First-principles data

* ZrSiO4 in R-3m, under 4 GPa: HSE06@PBE calculated electronic band gap 5.32 eV; vs experiment: ZrSiO4 (I41/amd) at ambient pressure: band gap = 7.1 eV (estimate from synchrotron-excited luminescence spectra)
* In6P3As2Sb in P1: PBEsol+D3 calculated electronic band gap 0.00 eV